DFT results

Within DFT-LDA, In2GaAs3 (space group P3m1) is found to have an energy of formation of -0.22 eV/atom.
Within GGA-PBEsol, BST 50/50 (space group Amm2) ((001) plane strained biaxially by +2%) is found to have an energy relative to the unstrained cell of 10.19 meV/atom and a mean in-plane stress, positive in tension of 6.678 GPa.
Within Stillinger-Weber (force field), Cd5Hg3S7Se (space group R3m) (uniaxial [0001] strain of +4.5%) is found to have an energy relative to the unstrained cell of 14.89 meV/atom and a uniaxial stress, positive in tension of 4.220 GPa.
cubic lead zirconium oxide (space group Pm-3m) was studied in TASK, where its calculated band gap equals 3.77 eV.
Experiment gives unstrained AgCl (Fm-3m) a volume of 21.33 Å³/atom (diffraction). Within RPBE, AgCl (space group F-43m) (+1% uniaxial strain along [110]) is found to have a volume of 30.0 Å³/atom.
In the lab, In (I4/mmm) shows a volume of 25.49 Å³/atom (diffraction). In (space group P6/mmm) was studied in GGA-PBE, where its volume equals 28.1 Å³/atom.
Within GGA-PBEsol, Sc2InGaO6 (space group R3) ((0001) plane strained biaxially by +0.5%) is found to have an energy relative to the unstrained cell of 0.528 meV/atom and a mean in-plane stress, positive in tension of 1.736 GPa.
Within r²SCAN, layered perovskite distrontium titanate ((100) plane strained biaxially by -0.75%) is found to have a lowest optical phonon at the zone centre (negative if imaginary) of 120.1 cm⁻¹.